## Ca<sub>3</sub>SiN (#221)
GGA-PBEsol results
room-temperature resistivity: 64.4 μΩ·cm

## silver aluminum disulfide (#156), under uniaxial strain of +0.75% in the [0001] direction
HSE06@PBE results
calculated direct gap E<sub>g</sub>,dir: 2.906 eV
observed: unstrained AgAlS2 (chalcopyrite, I-42d): band gap 3.13 eV

## K<sub>2</sub>HF (#123)
PET-OMAD-S (machine-learned potential) results
isotropic shear modulus μ (Hill approximation): 13.91 GPa
isotropic Young's modulus in the Voigt–Reuss–Hill (VRH) scheme: 34.07 GPa
highest phonon frequency at q = 0 for the cell used in the calculation: 702.5 cm⁻¹
KF–KH mixing energy (Fm-3m endmembers as reference): 6.196 meV atom⁻¹
Hill-averaged Poisson ratio: 0.225
polycrystalline longitudinal elastic wave velocity v<sub>l</sub>: 4.376 km/s

## scheelite zirconium orthogermanate
PET-OMAD-S (machine-learned potential) results
c<sub>44</sub>: 73.63 GPa
Hill-averaged Poisson ratio: 0.319
polycrystalline longitudinal elastic wave velocity v<sub>l</sub>: 7.452 km/s
polycrystalline shear wave velocity: 3.840 km/s
elastic Debye temperature θ<sub>D</sub>: 586.7 K

## α′-Ag<sub>3</sub>In (#221)
GGA-PBE results
mean carrier speed at the Fermi energy: 11.81 10⁵ m/s
isotropic shear modulus μ (Hill approximation): 20.50 GPa
isotropic Young's modulus in the Voigt–Reuss–Hill (VRH) scheme: 56.64 GPa
c<sub>11</sub>: 92.04 GPa
c<sub>12</sub>: 73.73 GPa
c<sub>44</sub>: 34.85 GPa
observed: Ag3In (alloy, P63/mmc): Young's modulus 82.3 GPa (303 K, nanoindentation)

## ordered Cd<sub>0.5</sub>Zn<sub>0.5</sub>Se (#115)
PET-MAD-S 1.6 (machine-learned potential) results
volume per atom: 25.6 Å3/atom

## NbMoRhAl (P4mm)
r2SCAN+SOC results
calculated E<sub>g</sub>: 0.00 eV

## Li<sub>2</sub>InGaTe<sub>4</sub> (#82)
GGA-PBEsol results
volume per atom: 30.9 Å3/atom